At the LDA level, ZnGd2BaO5 (Pnma) shows a unit-cell parameter a of 12.251 Å, a unit-cell parameter b of 5.666 Å and a lattice constant c of 7.014 Å. When it is measured, a = 12.494, b = 5.774, c = 7.157 Å (diffraction, on the paper's own axes).